DFT results

| formula | space group | case | theory | remark | result | measured |
|---|---|---|---|---|---|---|
| rock-salt PSc(100) slab | Fm-3m, no. 225 | - | DFT (PBE) | - | vacuum work function 4.4 eV | - |
| PaRu3B | Pm-3m | - | DFT (r2SCAN) | - | cell volume per atom 15 A^3/atom | - |
| I4MgSn | C2/m, no. 12 | - | G₀W₀@r2SCAN | - | theoretical E_g^G₀W₀ 3.37 eV | - |
| ordered Sn0.5Ge0.5O | Pc, no. 7 | - | vdW-DF3-opt2 | - | net spin moment 0.0 μB/atom | - |
| Al2BRu2Tb | P4/mmm, no. 123 | - | DFT (r2SCAN) | 4f levels left out | theoretical bandgap energy 0.0 eV | - |
| TlInCl6 | P312 | - | r2SCAN+rVV10 | - | ρ_calc 4.07 g/cm³; energy above the lowest-energy combination of other phases 4 meV/atom; atomisation energy per atom 2.80 eV per atom | - |
| PrNiP | P63/mmc | - | DFT (r2SCAN) | - | cell volume per atom 19 A^3/atom | - |
| 1:1:1 Br/I/NC-terminated 3C-SiC(111) (Si face) | - | - | VASP (PBE) | counted from the hydrogen-terminated face | Δ(surface stress) -7.46 N/m | - |
| Pb3Ra | Pm-3m, no. 221 | - | r2SCAN+rVV10 | - | ρ_calc 10.25 g/cm³; atomisation energy per atom 3.10 eV per atom; density of states at the Fermi level 0.24 per eV per atom | - |
| NiSi2 on Si, type B, Pt first, 1/3 Al in plane 2, doped to 3 × 10²⁰ cm⁻³ | - | - | PBEsol interface lineup with HSE06 bulk band edges including spin-orbit coupling | - | Schottky barrier to the conduction band 0.823 eV | - |
| BOCl | Pca21 | (011) surface | r2SCAN+D4 | may be polar | surface energy per unit area 0.2 J/m² | - |
| ITe2 | P4/nmm, no. 129 | compare: structure | DFT (PBE) | - | V_atom (PBE) 39.93 A^3/atom; PBE formation energy -0.011 eV per atom | ITe2 (Pnma): volume = 35.98 Å³/atom (diffraction) |
| InS3Si | C2/m, no. 12 | - | HSE06+D3 | - | theoretical minimum direct energy gap 2.92 eV; ρ_calc 3.84 g/cm³; energy above the lowest-energy combination of other phases -1 meV/atom | - |
| AlBBe | F-43m, no. 216 | - | r2SCAN+rVV10 | - | cell volume per atom 10 A^3/atom | - |
| FeB-type CuGd | - | - | DFT (r2SCAN) | - | formation enthalpy -0.2 eV per atom | - |
| Si, doped with 10^17.9 cm⁻³ B, grown at 750 °C | - | - | Our DFT code (r2SCAN) | - | log10 hole carrier concentration (cm-3) 17.85; acceptor depth 0.0274 eV; supersaturation expressed as a chemical potential difference -0.343 eV | - |
| PtP2S6 | C2 | - | vdW-DF3-opt2 | - | cell volume per atom 20 A^3/atom | - |
| oxygen-bridged silicon dimer with HO– (left) and –CN (right) terminations at a strain of −1% | - | - | VASP (PBE, half hole) | - | ΔBE(N 1s) -0.79 eV; ΔBE(Si 2p, left atom) 1.44 eV | - |
| GaLa2Rh3(01-12) slab | R-3m, no. 166 | - | r2SCAN+rVV10 | - | surface energy per unit area 1.5 J/m² | - |
| B2F6H2Mg | P1, no. 1 | - | DFT (r2SCAN) | - | net spin moment 0.0 μB/atom | - |
| O3-NaCrO2 | R-3m | - | r2SCAN+U | - | maximum local moment m_max 2.45 Bohr magnetons; μ_0M_s 0.00 T; min(E_non-FM) − E_FM -19 meV per magnetic atom | - |
| Cs2ZnO2 | P21/c | - | DFT (r2SCAN) | - | cell volume per atom 24 A^3/atom | - |
| IrAsSe | P213 | - | r2SCAN+rVV10 | - | cell volume per atom 18 A^3/atom | - |
| CaRu2As2 | I4/mmm | (001) surface | r2SCAN+rVV10 | - | surface energy per unit area 0.9 J/m² | - |
| GaHSiSr | P3m1, no. 156 | face: (0 0 1) | r2SCAN, with faces that a learned potential relaxed and DFT didn't | - | formation energy of a 5 nm nanoparticle from MLIP-relaxed slabs (no DFT relaxation) -0.365 eV per atom | - |
| F4LiY | I41/a, no. 88 | - | r2SCAN+rVV10 | - | cell volume per atom 12 A^3/atom | volume = 11.93 Å³/atom (diffraction) |
| AlGe6VO16 | Pmmm | - | r2SCAN+rVV10 | - | cell volume per atom 9 A^3/atom | - |
| LiNi2Pr2(100) slab | P4/mbm, no. 127 | non-spin-polarized | DFT (r2SCAN) | perhaps lowered by a distortion | surface energy per unit area 0.9 J/m² | - |
| HfSSe | F-43m, no. 216 | - | r2SCAN+rVV10 | - | cell volume per atom 24 A^3/atom | - |
| AlAs-based alloy (GaAs fraction: 40%, dopant: Be, doping level: 10^18.43/cm³, growth temp.: 500 °C, anion share: 0.3) | - | - | VASP (PBEsol) | - | log10 hole carrier concentration (cm-3) 18.27; supersaturation expressed as a chemical potential difference -0.173 eV | - |
| carbon-doped GaP with a dopant concentration of 10^17.2 cm⁻³, annealed at 500 °C after growth at 500 °C, an anion share of 0 and a hydrogen pressure of 10^−2 bar | - | - | Our DFT code (r2SCAN) | - | log10 hole carrier concentration (cm-3) 17.17; acceptor depth 0.0392 eV; log10 of the compensating charge concentration in cm⁻³ 12.67; supersaturation expressed as a chemical potential difference 0.852 eV | - |
| Se2SmTl | R-3m, no. 166 | - | r2SCAN+rVV10 | 4f levels left out | theoretical bandgap energy 1.4 eV | - |